First-principles data

intermetallic Gd2Tl in #194 by PET-OMat-S (machine-learned potential) -> average volume per atom 29.3 Å^3/atom [experimental value: volume 28.34 Å³/atom (diffraction)]
cadmium strontium oxide CdSr4O5 in #12 by SevenNet-l3i5 (machine-learned potential) -> average volume per atom 16.8 Å^3/atom
intermetallic CrPd4 in #87 by r²SCAN (remark: not the ground state) -> average volume per atom 14.8 Å^3/atom
ordered Mg0.5Cd0.5S in #33 by r²SCAN -> average volume per atom 24.0 Å^3/atom
Ba2F2Na2SSe in #74 by HSE06 -> average volume per atom 23.5 Å^3/atom
Al2As2Ga3P3 in #22 by r²SCAN -> average volume per atom 21.3 Å^3/atom
Mo2S2SeTe in Cm by rev-vdW-DF2 -> average volume per atom 20.6 Å^3/atom
Br4H4OS3Zr4 in #160 by HSE06+D3 -> average volume per atom 17.7 Å^3/atom